Simulation summary

When In2Al2BN5 (R3m) (at 3 GPa) is calculated with GGA-PBE, the cell volume per atom is 11.6 A^3/atom.

When Co2PtAl (Pmmm) (+1.6% biaxial strain in the (100) plane) is calculated with GGA-PBEsol, the cell volume per atom is 12.5 A^3/atom.

We ran GGA-PBEsol on HfZr₃ (P6̄m2) and found that its cell volume per atom is 22.3 A^3/atom.

When ZrV₂H₄ (I4₁/a) is calculated with MACE-MPA-0 (machine-learned potential), the cell volume per atom is 8.5 A^3/atom.

When Cs₂K₃NaO₂Te (P4̄m2) is calculated with r2SCAN meta-GGA, the cell volume per atom is 35.7 A^3/atom.

We ran GGA-PBE on Nb₂AlC MAX phase (P6₃/mmc) (at a pressure of 12 GPa) and found that its cell volume per atom is 13.8 A^3/atom.

We ran rev-vdW-DF2 on Mo2SeTe3 (P-6m2) (-1% biaxial strain in the (0001) plane) and found that its cell volume per atom is 23.7 A^3/atom.

We ran GGA-PBE on rhombohedral Bi (R-3m) (at 1.5 GPa) and found that its cell volume per atom is 35.2 A^3/atom. As measured, Bi (R-3m) at ambient pressure has a volume of 35.39 Å³/atom (diffraction).

We ran DFT-LDA on BaCdPF (P4/nmm) (biaxial ε∥ = +4.5%, (001) plane) and found that its cell volume per atom is 21.5 A^3/atom.

When β-Mg₃As₂ is calculated with GGA-PBE, the cell volume per atom is 22.0 A^3/atom. As measured, Mg3As2 (Pn-3m) has a volume of 22.70 Å³/atom (diffraction).

When HfZrGe₂O₈ (I4̄m2) is calculated with GGA-PBEsol, the cell volume per atom is 11.6 A^3/atom.

We ran PET-OMat-S (machine-learned potential) on VNbN₂ (P3m1) (at a pressure of 10 GPa) and found that its cell volume per atom is 11.2 A^3/atom.

When Si₂CGe (Cm) (biaxial ε∥ = +1.2%, (010) plane) is calculated with GGA-PBEsol, the cell volume per atom is 15.0 A^3/atom.

When NbWSe₄ (C2/m) (biaxial ε∥ = +2%, (100) plane) is calculated with PBE+D3(BJ), the cell volume per atom is 21.1 A^3/atom.

We ran r²SCAN+rVV10 on Ta₂VN₃ (P6̄) and found that its cell volume per atom is 10.7 A^3/atom.

When inverse spinel MgGa₂O₄ (Imma) (-2.4% uniaxial strain parallel to [010]) is calculated with GGA-PBE, the cell volume per atom is 10.4 A^3/atom.

We ran PBE+U on ilmenite TiFeO₃ and found that its cell volume per atom is 10.9 A^3/atom. Experiment gives it a volume of 10.53 Å³/atom (diffraction).

When wurtzite CdSe (P63mc) (+0.8% biaxial strain in the (0001) plane) is calculated with GGA-PBEsol, the cell volume per atom is 28.5 A^3/atom. In the lab, unstrained CdSe (P63mc) shows a volume of 28.05 Å³/atom (diffraction).

We ran GGA-PBEsol on Ag₂ZnSnS₄ (I4̄2m) (biaxial ε∥ = -0.75%, (110) plane) and found that its cell volume per atom is 22.1 A^3/atom.

We ran GGA-PBE on defect chalcopyrite ZnIn₂Se₄ and found that its cell volume per atom is 28.4 A^3/atom. As measured, it has a volume of 26.60 Å³/atom (diffraction).

When Sn₂GeSi (Pmm2) (biaxial ε∥ = +0.5%, (001) plane) is calculated with r²SCAN+D3(BJ), the cell volume per atom is 27.7 A^3/atom.

When cubic InP (F4̄3m) (biaxial ε∥ = -1.2%, (001) plane) is calculated with SevenNet-l3i5+D3(BJ) (machine-learned potential), the cell volume per atom is 25.2 A^3/atom. Experimentally, unstrained InP (F-43m) has a volume of 25.41 Å³/atom (diffraction).

We ran Stillinger-Weber (force field) on Cd₆S₃Se₂Te (Cm) and found that its cell volume per atom is 27.2 A^3/atom.

When LaPbAlNbO₆ (F4̄3m) is calculated with MACE-MPA-0 (machine-learned potential), the cell volume per atom is 12.4 A^3/atom.

When Hf3MoN2 (Amm2) is calculated with GGA-PBE, the cell volume per atom is 14.6 A^3/atom.

We ran r2SCAN meta-GGA on Na₃YCl₆ (R3̄) and found that its cell volume per atom is 26.3 A^3/atom. When Na3YCl6 (P21/c) is measured, the volume is 25.23 Å³/atom (293 K, diffraction).

We ran GGA-PBE on CoPd₂NiGe₄ (Pm) and found that its cell volume per atom is 15.0 A^3/atom.

When NaLiSbNbS6 (R3) is calculated with PET-OMAD-S (machine-learned potential), the cell volume per atom is 24.3 A^3/atom.

When K₂TlScBr₆ (Fm3̄m) (at a pressure of 4 GPa) is calculated with PET-OMat-S (machine-learned potential), the cell volume per atom is 33.5 A^3/atom.

We ran MACE-MPA-0+D3(BJ) (machine-learned potential) on CdI2-type SnSe₂ (biaxial ε∥ = -1%, (0001) plane) and found that its cell volume per atom is 25.4 A^3/atom. In the lab, unstrained SnSe2 (P-3m1) shows a volume of 25.73 Å³/atom (diffraction).

When ZrWSe₄ (Pc) is calculated with GGA-PBE, the cell volume per atom is 22.7 A^3/atom.

We ran MACE-MPA-0 (machine-learned potential) on RhCu (Cmmm) and found that its cell volume per atom is 13.5 A^3/atom.